Computed values

[r2SCAN, harmonic] Fe6GeB2 (C2/m): lowest optical phonon at Γ (negative if imaginary) by r2SCAN = 103 cm⁻¹, highest phonon at Γ without the LO shift by r2SCAN = 824 cm⁻¹, lowest phonon among the waves that double the cell (negative if imaginary) by r2SCAN = 52 cm⁻¹, most imaginary phonon (negative, or 0 if there is none) by r2SCAN = 0 cm⁻¹, top of the phonon spectrum by r2SCAN = 832 cm⁻¹, mean phonon frequency by r2SCAN = 299 cm⁻¹
[DFT-r2SCAN] CrB-type MnB: calculated band gap = 0.00 eV; vs measured: MnB (Pnma): band gap 0 eV (a metal, no gap)
[DFT-r2SCAN] (100)-oriented Cs3Te22 surface (I4/m): work function = 4.71 eV
[r2SCANh] monoclinic Cu2GeS3: energy of formation = -0.45 eV/atom; vs measured: formation enthalpy -213.7 kJ/mol (298 K, EMF)
[DFT-HSE06] YbNbO4 (C2/c): calculated band gap = 4.53 eV; vs measured: band gap 4.9 eV (monoclinic fergusonite, powder, UV-vis diffuse reflectance)
[DFT-r2SCAN] brizziite (NaSbO3): density = 4.94 g/cm³, cohesive energy = 4.22 eV/atom; vs measured: density 4.95 g/cm³ (brizziite, calculated from X-ray cell)
[DFT-r2SCAN] (110)-oriented BaNi8As4 surface (I4/m), non-spin-polarized: surface energy = 1.13 J/m2
[DFT-r2SCAN] Mn5Ga2Al (I4/mmm): net moment = 0.00 μB/atom
[r2SCAN+rVV10] KNa2YBr6 (R3): energy of formation = -1.96 eV/atom
[MS2] CaPd7 (Fm-3m): density = 10.52 g/cm³, states at Fermi level = 1.21 per eV per atom
[r2SCAN+rVV10] gunningite (ZnSO4·H2O), (111) face: surface energy = 0.58 J/m2
[DFT-HSE06] zinc-blende CdS: calculated band gap = 2.14 eV; vs measured: band gap 2.41 eV (cubic)
[PBEsol+DMFT at 600 K, paramagnetic] hollandite KV4O8: mass enhancement by DMFT = 3.70, electronic heat capacity coefficient γ by DMFT, per formula unit = 135.8 mJ/(mol K²), instantaneous local moment by DMFT = 1.683 μB, lasting local moment by DMFT = 1.10 μB, paramagnet's gap by DMFT = 0.0 eV
[DFT-r2SCAN] Cr2Rh2C (R-3m): net moment = 0.00 μB/atom
[DFT (HSE06)] ZnNi4O8 (R-3m): band gap of the HSE06 run from which G0W0 starts = 1.50 eV
[r2SCAN+rVV10] Ca6HfO8 (Fm-3m): net moment = 0.00 μB/atom